DFT results

trigonal CaH2S2 in P-3m1, no. 164 was studied in r2SCAN+D3(BJ), where its unit-cell parameter a equals 4.340 Å, its c-axis lattice parameter equals 5.799 Å, its mass density equals 1.865 g/cm³ and its mean nearest-neighbour (NN) spacing equals 1.640 Å. 3R-MoS2 (P = 2 GPa) was studied in rev-vdW-DF2, where its unit-cell parameter a equals 3.156 Å, its c-axis lattice parameter equals 17.89 Å, its mass density equals 5.169 g/cm³, its mean nearest-neighbour (NN) spacing equals 2.403 Å, its minimum first-shell coordination distance d_min of Mo equals 2.403 Å and its longest Mo–neighbour distance in the first coordination sphere equals 2.404 Å. Experiment gives MoS2 (3R, R3m) at ambient pressure a = 3.164, c = 18.364 Å (natural 2H+3R mixed-polytype sample, X-ray diffraction) and a density of 5.0098 g/cm³ (single crystal). Within DFT-r2SCAN, γ-CuTi-type AgTi is found to have a unit-cell parameter a of 2.900 Å, a c-axis lattice parameter of 8.150 Å, a mass density of 7.548 g/cm³, a mean nearest-neighbour (NN) spacing of 2.844 Å, a minimum first-shell coordination distance d_min of Ti of 2.788 Å and a longest Ti–neighbour distance in the first coordination sphere of 2.930 Å. Measurements on it find a = 4.11 Å (tP4). Within r2SCAN+rVV10, hexagonal GeSe is found to have a unit-cell parameter a of 3.753 Å, a c-axis lattice parameter of 15.55 Å, a mass density of 5.308 g/cm³ and a mean nearest-neighbour (NN) spacing of 2.547 Å. In experiments on GeSe (P63mc), a = 3.73 Å (nanostructure, electron diffraction and STEM). In experiments on GeSe (orthorhombic, Pnma), the density is 5.6 g/cm³ (298 K). trigonal Pb2H2O2ClBr in P3m1, no. 156 was studied in DFT-r2SCAN, where its unit-cell parameter a equals 4.196 Å, its c-axis lattice parameter equals 10.25 Å, its mass density equals 5.991 g/cm³ and its mean nearest-neighbour (NN) spacing equals 1.818 Å. Within DFT-HSE06, R-phase FeBiO3 (-0.5% uniaxial strain parallel to [0001]) is found to have a unit-cell parameter a of 5.580 Å, a c-axis lattice parameter of 13.91 Å, a mass density of 8.307 g/cm³, a mean nearest-neighbour (NN) spacing of 2.003 Å, a minimum first-shell coordination distance d_min of Bi of 2.238 Å and a longest Bi–neighbour distance in the first coordination sphere of 2.543 Å. In the lab, unstrained FeBiO3 (rhombohedral R3c) shows a density of 8.33 g/cm³ (powder, X-ray density, XRD Rietveld). In the lab, unstrained FeBiO3 (R3c) shows a = 5.58, c = 13.857 Å (powder X-ray diffraction). tetragonal Zn3Ni2Pd in P4/mmm, no. 123 was studied in DFT-r2SCAN, where its unit-cell parameter a equals 2.791 Å, its c-axis lattice parameter equals 9.528 Å, its mass density equals 9.398 g/cm³, its mean nearest-neighbour (NN) spacing equals 2.508 Å and its average nearest-neighbor distance around Zn (CN = 13) equals 2.650 Å. orthorhombic MgK2H3F in Immm, no. 71 (P = 3 GPa) was studied in DFT-r2SCAN, where its unit-cell parameter a equals 3.856 Å, its b equals 3.985 Å, its c-axis lattice parameter equals 12.97 Å, its mass density equals 2.075 g/cm³, its mean nearest-neighbour (NN) spacing equals 2.148 Å and its minimum first-shell coordination distance d_min of F equals 1.992 Å. rhombohedral Bi2Sb2S3Se3 in R3m, no. 160 was studied in r2SCAN+D3(BJ), where its unit-cell parameter a equals 4.016 Å, its c-axis lattice parameter equals 57.12 Å, its mass density equals 6.212 g/cm³ and its mean nearest-neighbour (NN) spacing equals 2.781 Å. Within DFT-r2SCAN, K2AgSbO4 in I-4 (-1% biaxial strain in the (001) plane) is found to have a unit-cell parameter a of 6.279 Å, a c-axis lattice parameter of 7.356 Å, a mass density of 4.258 g/cm³, a mean nearest-neighbour (NN) spacing of 2.174 Å, a minimum first-shell coordination distance d_min of Sb of 1.889 Å and a longest Sb–neighbour distance in the first coordination sphere of 1.889 Å. Within HSE06+D3, trigonal Sr2TeI2 in P-3m1, no. 164 is found to have a unit-cell parameter a of 4.757 Å, a c-axis lattice parameter of 11.01 Å, a mass density of 4.286 g/cm³, a mean nearest-neighbour (NN) spacing of 3.292 Å, a minimum first-shell coordination distance d_min of Sr of 3.277 Å and a longest Sr–neighbour distance in the first coordination sphere of 3.353 Å. rhombohedral Ge2Bi2Te5 in R3m, no. 160 was studied in r2SCAN+rVV10, where its unit-cell parameter a equals 4.262 Å, its c-axis lattice parameter equals 54.34 Å, its mass density equals 6.999 g/cm³ and its mean nearest-neighbour (NN) spacing equals 2.965 Å. In experiments on Ge2Bi2Te5 (trigonal, P-3m1), the density is 7.244 g/cm³ (calculated from lattice parameters).